DFT results

SnHf2SiO8 (space group I-4m2), under biaxial strain of +3% in the (100) plane / r2SCAN / lowest q = 0 optical phonon frequency ν_opt (minus sign if imaginary): -39.95 cm^-1 / average electronic part of the relative permittivity: 4.039 / n_avg (long-wavelength limit, mean over directions): 2.010
VNbTa4N6 (space group P-6) / r2SCAN / density of states within about 0.4 eV of the Fermi energy: 0.165 states/eV per atom
ordered InP0.6As0.4 (space group R3m) / PBEsol / atomic volume: 26.5 Å^3/atom
W3NbSi8 (space group P2/m) / LDA (remark: doubtful: it includes the strain energy of another functional's geometry) / ΔEf: -0.49 eV atom⁻¹
TiZrBa2O6 (space group P4/mmm), -1.5% uniaxial deformation along [110] / r2SCAN (remark: doubtful) / conduction-band effective mass: 0.74 m_e
SnSiGe2 (space group P3m1), +1% biaxial strain in the (0001) plane / PBE (remark: without LO-TO splitting) / top zone-centre optical mode: 339 cm^-1
Na6GeSe (space group P-6m2) / MACE-MPA-0 (machine-learned potential) / atomic volume: 27.1 Å^3/atom
BaSr2Nb3O9 (space group P4/mmm), +2.4% biaxial strain in the (110) plane, other dimensions held / PBE / density of states within about 0.4 eV of the Fermi energy: 0.267 states/eV per atom / average in-plane normal stress (+ tensile, − compressive): 8.405 GPa
Cd3B2Sn3C2 (space group P-6m2) / PET-OMAD-S (machine-learned potential) / bulk modulus: 87 GPa
Ag4BaN2 (space group I41/amd) / PBE / ρ: 7.186 g/cc / nearest-neighbor distance averaged over all atoms: 2.290 angstrom / lattice parameter a: 4.103 angstrom / lattice parameter c: 32.77 angstrom / mean distance between the Ag site and its first-shell neighbors: 2.508 angstrom
cuprous selenide (space group Pn-3m) / PBEsol / atomic volume: 22.8 Å^3/atom; vs measured: Cu2Se (F-43m): volume 16.60 Å³/atom (diffraction)
RuTi (space group Pm-3m), at the lattice parameters of TiCo / WC / density of states within about 0.2 eV of the Fermi energy: 0.262 states/eV per atom / mean Fermi velocity ⟨vF⟩: 7.743 10⁵ m/s
Sb2Se2Te (space group R-3m) / LDA / atomic volume: 27.3 Å^3/atom; vs measured: Sb2Se2Te (R3m): volume 28.79 Å³/atom (diffraction)
WZ aluminium arsenide, at the lattice parameters of GaAs / RPBE / lowest q = 0 optical phonon frequency ν_opt (minus sign if imaginary): 76.39 cm^-1
MnLiAs (space group P4/nmm) / r2SCAN / largest atomic spin magnetic moment: 4.096 μ_B; vs measured: ordered moment 3.72 μB (tetragonal, antiferromagnetic, for Mn, 1.6 K, neutron powder diffraction)
Zn3CdSn2O8 (space group Pm), -3.6% uniaxial strain along [001] / PBEsol0 / calculated lowest direct bandgap: 3.001 eV